GaAtCl (C2/m) by r2SCAN+rVV10 => calculated band-gap energy 2.0 eV
Cs₅AuBi₂ (R-3m) by r2SCAN+rVV10 => calculated band-gap energy 0.9 eV
Cu₂FeGaO₄ (P-3m1) by r2SCAN+U => calculated band-gap energy 1.0 eV [experiment: CuGa0.5Fe0.5O2 (alloy, delafossite, R-3m): optical gap = 3.4 eV (film, direct)]
MgTaIrZn (F-43m) by DFT (r2SCAN) => calculated band-gap energy 0.1 eV
Pb₃Y₂Sn₃S₁₂ (Pmc2₁) by hybrid DFT (HSE06) => calculated band-gap energy 1.4 eV
La₂Pd₄PtSn₃ (P-4m2) by DFT (r2SCAN) => calculated band-gap energy 0.0 eV
RaFeO₂Br (Cmcm) by r2SCAN+U => calculated band-gap energy 0.8 eV
SrCa₂PbBr₈ (P2/m) by hybrid DFT (HSE06) => calculated band-gap energy 4.7 eV
C₈H₂₀N₆NiS₂ (P-1) by r2SCAN+rVV10 => calculated band-gap energy 1.7 eV
ScHfRhPt (F-43m) by DFT (r2SCAN) => calculated band-gap energy 0.0 eV
Cs₆Au₂I₂Br (C2/m) by hybrid DFT (HSE06) => calculated band-gap energy 0.0 eV
Sc₂I₂Br (C2/m) by hybrid DFT (HSE06) => calculated band-gap energy 1.0 eV
Rb₃Sr₃IrO₈ (R-3m) by DFT (r2SCAN) => calculated band-gap energy 0.0 eV
Li₂SnTeO₆ (Pnn2) by hybrid DFT (HSE06) => calculated band-gap energy 4.2 eV [experiment: band gap = 4.0 eV]
MgMn(CO3)2 (R-3) by hybrid DFT (HSE06) => calculated band-gap energy 5.7 eV
PdHfF₆ (Fm-3m) by hybrid DFT (HSE06) => calculated band-gap energy 4.6 eV
Fr₂NaVCl₆ (Fm-3m) by r2SCAN+U+rVV10 => calculated band-gap energy 1.5 eV
TlSn₂VF₈ (P-1) by hybrid DFT (HSE06) => calculated band-gap energy 3.2 eV
Cu3(P2O7)2 (P-1) by hybrid DFT (HSE06) => calculated band-gap energy 1.8 eV
weberite Sr₂Sb₂O₇ by GW (G0W0@r2SCAN) => calculated band-gap energy 4.0 eV [experiment: band gap = 4.0 eV (weberite)]
In₂VF₆ (P2₁/c) by hybrid DFT (HSE06) => calculated band-gap energy 0.9 eV
VOF3 (P41) by hybrid DFT (HSE06) => calculated band-gap energy 5.1 eV
HfNiPd (I4mm) by DFT (r2SCAN) => calculated band-gap energy 0.0 eV
C7H8AgN5O3 (P-1) by hybrid DFT (HSE06) => calculated band-gap energy 3.3 eV
K₂AgMnBr₆ (P2₁/c) by hybrid DFT (HSE06) => calculated band-gap energy 0.0 eV
Ce₂Te₅ (Cmcm) by hybrid DFT (HSE06) => calculated band-gap energy 0.0 eV
Rb2KAg3Bi2 (R-3m) by hybrid DFT (HSE06) => calculated band-gap energy 1.5 eV
TaVNi₁₄ (P4/mmm) by DFT (r2SCAN) => calculated band-gap energy 0.0 eV
CaSnF₄ (P4/mmm) by hybrid DFT (HSE06) => calculated band-gap energy 4.5 eV
Li₂S₅O₁₆ (C2/c) by hybrid DFT (HSE06) => calculated band-gap energy 6.9 eV
YPd2Ga5 (Immm) by DFT (r2SCAN) => calculated band-gap energy 0.0 eV
SrCdAsI (R-3m) by hybrid DFT (HSE06) => calculated band-gap energy 1.4 eV